alpha-Hg₃S₂Cl₂ / HSE06@PBE / calculated smallest valence-to-conduction band gap at the same k-point: 3.004 eV; vs experiment: optical gap = 3.2 eV
tetragonal barium ferroniobate (Ba₂FeNbO₆) (No. 123), under an applied pressure of 7.5 GPa / r2SCAN / magnetization M: 0.5 μB per atom
Cd2SO (P4/mmm) / PBEsol / formation energy from the elements: -0.6 eV atom⁻¹
2H-tungsten(IV) selenide (No. 194) / HSE06 / calculated E_g: 1.4 eV; vs experiment: band gap = 1.2 eV (2H, bulk, indirect)
orthorhombic Y₃Ni₄Ge₄ (No. 71) / PBE / formation energy from the elements: -0.7 eV atom⁻¹
MoRu (P-6m2), -2.4% biaxial strain in the (0001) plane / PBE / mean density of states in a window of roughly ±0.2 eV centred on E_F: 0.825 states/eV per atom / mean carrier speed at the Fermi energy: 5.597 10⁵ m/s / strain energy: 32.65 meV/atom / ⟨σ_∥⟩ (tension positive): -15.60 GPa
trigonal InAlPAs (No. 156), (0001) biaxial strain, ε = -0.8% / GFN1-xTB (tight binding) / V/N: 23 Å3/atom
hexagonal ordered Mg₀.₅Zn₀.₅ (No. 187), (0001) biaxial strain, ε = +1.5% / PBEsol / mean density of states in a window of roughly ±0.2 eV centred on E_F: 0.297 states/eV per atom / mean carrier speed at the Fermi energy: 10.91 10⁵ m/s / strain energy: 2.109 meV/atom / ⟨σ_∥⟩ (tension positive): 1.155 GPa
M'-lutetium orthotantalate, uniaxial strain ε = +2% along [010] / PET-MAD-S 1.6 (machine-learned potential) / V/N: 12 Å3/atom; vs experiment: unstrained LuTaO4 (P2/c): volume = 11.92 Å³/atom (diffraction)
Mn6AuAlC2 (P4/mmm) / PBE / density of states at the Fermi level: 0.655 states/eV per atom / spin polarization around the Fermi energy: -8.40 % / largest local spin magnetic moment μ_spin: 2.806 Bohr magnetons
hexagonal ordered Sn₀.₅Si₀.₅C (No. 186), +3% shear, axes [11̄00] and [0001] / HSE06 / calculated smallest valence-to-conduction band gap at the same k-point: 3.075 eV
orthorhombic Au₄AgIn₂Sn (No. 25), -2.25% strain along [100], no Poisson relaxation / PBEsol / calculated E_g: 0.0 eV
K2Na2OI2 (I4/mmm), +5.4% shear strain between [100] and [001] / r2SCAN / calculated smallest valence-to-conduction band gap at the same k-point: 1.988 eV
CrTiCN (Cm) / PW91 / calculated E_g: 0.0 eV
trigonal InBNSb (No. 156), (0001) biaxial strain, ε = -1.2% / r2SCAN / min. optical phonon freq. at Γ (imag. as negative): 69.22 1/cm
orthorhombic CoMnAs₂ (No. 31), under an applied pressure of 16 GPa / LAK (remark: doubtful) / magnetization M: 0.3 μB per atom
rhombohedral YSc₃Al₃N₇ (No. 160) / SCAN / calculated E_g: 0.5 eV
Hf3TiO8 (P-4m2) / LDA / V/N: 10 Å3/atom
cubic BaSrMgReO₆ (No. 216) / PBEsol / mean density of states in a window of roughly ±0.2 eV centred on E_F: 0.441 states/eV per atom / spin polarization around the Fermi energy: 47.86 % / largest local spin magnetic moment μ_spin: 0.483 Bohr magnetons
CuAu-I-type platinum manganese, (001) biaxial strain, ε = +3% / PBEsol / magnetization M: 0.0 μB per atom
hexagonal manganese mononitride (MnN) (No. 194) / PBEsol (remark: not the ground state) / V/N: 8 Å3/atom
orthorhombic VMnB₄ (No. 47) / PBEsol / formation energy from the elements: -0.5 eV atom⁻¹
tetragonal Nb₂Cr₂CN (No. 99), uniaxial strain ε = -1.5% along [100] / LDA / mean density of states in a window of roughly ±0.2 eV centred on E_F: 0.404 states/eV per atom / strain energy: 3.492 meV/atom / tension-positive uniaxial stress: -6.765 GPa
cubic NaSrIn₃P₄ (No. 215) / PBE+D4 (remark: doubtful; without LO-TO splitting) / ω_max(Γ): 368 1/cm